Computed values

Ca3PbSe4 (space group I4/mmm, tetragonal) was studied in evGW0 from r2SCAN, where its minimum vertical QP gap in eigenvalue-only self-consistent GW with fixed W (evGW0) equals 2.46 eV.
Within evGW0 from PBE, antifluorite disodium sulfide is found to have a minimum vertical QP gap in eigenvalue-only self-consistent GW with fixed W (evGW0) of 4.80 eV.
Ba3PbS4 (space group I4/mmm, tetragonal) was studied in evGW0 from PBE, where its minimum vertical QP gap in eigenvalue-only self-consistent GW with fixed W (evGW0) equals 3.00 eV.
Within evGW0 from r2SCAN, TeCl4 (space group Fdd2) is found to have a minimum vertical QP gap in eigenvalue-only self-consistent GW with fixed W (evGW0) of 4.40 eV.
Within evGW0 from r2SCAN, alpha-dipotassium tetrabromozincate is found to have a minimum vertical QP gap in eigenvalue-only self-consistent GW with fixed W (evGW0) of 6.78 eV.
Ge2Sb2Se3S2 (space group P-3m1, trigonal) was studied in evGW0 from r2SCAN, where its minimum vertical QP gap in eigenvalue-only self-consistent GW with fixed W (evGW0) equals 0.92 eV.
Within evGW0 from r2SCAN, orthorhombic magnesium germanium nitride is found to have a minimum vertical QP gap in eigenvalue-only self-consistent GW with fixed W (evGW0) of 4.87 eV. In experiments on MgGeN2 (Pna21), the band gap is 4.28 eV (film, optical transmittance).
NaClO2 (space group C2/c, monoclinic) was studied in evGW0 from PBE, where its minimum vertical QP gap in eigenvalue-only self-consistent GW with fixed W (evGW0) equals 6.50 eV.
alpha-quartz GeO2 (space group P3121) was studied in evGW0 from r2SCAN, where its minimum vertical QP gap in eigenvalue-only self-consistent GW with fixed W (evGW0) equals 7.17 eV. Experiment gives GeO2 (P3121) a band gap of 6.6 eV (hexagonal, quartz type).
Ba4Sb2O (space group I4mm, tetragonal) was studied in evGW0 from r2SCAN, where its minimum vertical QP gap in eigenvalue-only self-consistent GW with fixed W (evGW0) equals 1.65 eV.
AlTaO4 (space group C2/m) was studied in evGW0 from r2SCAN, where its minimum vertical QP gap in eigenvalue-only self-consistent GW with fixed W (evGW0) equals 7.41 eV.
Within evGW0 from r2SCAN, Na5Li3Nb8O24 (space group R3) is found to have a minimum vertical QP gap in eigenvalue-only self-consistent GW with fixed W (evGW0) of 5.32 eV.
Within evGW0 from PBE, CaAl2Si2-type BaCd2As2 (space group P-3m1) is found to have a minimum vertical QP gap in eigenvalue-only self-consistent GW with fixed W (evGW0) of 0.84 eV. When BaCd2As2 (P-3m1) is measured, the band gap is 0.73 eV (powder, photoluminescence).
InTiNbO6 (space group P42) was studied in evGW0 from r2SCAN, where its minimum vertical QP gap in eigenvalue-only self-consistent GW with fixed W (evGW0) equals 4.29 eV.
Within evGW0 from PBE, tetragonal scheelite bismuth orthovanadate (space group I41/a, tetragonal) is found to have a minimum vertical QP gap in eigenvalue-only self-consistent GW with fixed W (evGW0) of 3.90 eV.
inverse spinel dizinc stannate (space group Imma, orthorhombic) was studied in evGW0 from r2SCAN, where its minimum vertical QP gap in eigenvalue-only self-consistent GW with fixed W (evGW0) equals 3.59 eV.
CsICl2 (space group R-3m) was studied in evGW0 from r2SCAN, where its minimum vertical QP gap in eigenvalue-only self-consistent GW with fixed W (evGW0) equals 5.39 eV.
Li2BaGeO4 (space group I-42m, tetragonal) was studied in evGW0 from r2SCAN, where its minimum vertical QP gap in eigenvalue-only self-consistent GW with fixed W (evGW0) equals 7.01 eV.
BeSi2CN2 (space group Cm) was studied in evGW0 from PBE, where its minimum vertical QP gap in eigenvalue-only self-consistent GW with fixed W (evGW0) equals 3.72 eV.
Within evGW0 from r2SCAN, NaMg4(AsO4)3 (space group I-42d, tetragonal) is found to have a minimum vertical QP gap in eigenvalue-only self-consistent GW with fixed W (evGW0) of 7.58 eV.
Within evGW0 from PBE, cadmium gallium oxide spinel is found to have a minimum vertical QP gap in eigenvalue-only self-consistent GW with fixed W (evGW0) of 3.93 eV. In experiments on it, the band gap is 3.5 eV (powder, diffuse reflectance).
Within evGW0 from r2SCAN, Mg(BH4)2 (magnesium tetrahydroborate) (space group I-4m2, tetragonal) is found to have a minimum vertical QP gap in eigenvalue-only self-consistent GW with fixed W (evGW0) of 10.83 eV.
Within evGW0 from r2SCAN, Ga4P4Se3S13 (space group P1) is found to have a minimum vertical QP gap in eigenvalue-only self-consistent GW with fixed W (evGW0) of 3.93 eV.
KGaSi (space group P63/mmc) was studied in evGW0 from r2SCAN, where its minimum vertical QP gap in eigenvalue-only self-consistent GW with fixed W (evGW0) equals 1.02 eV.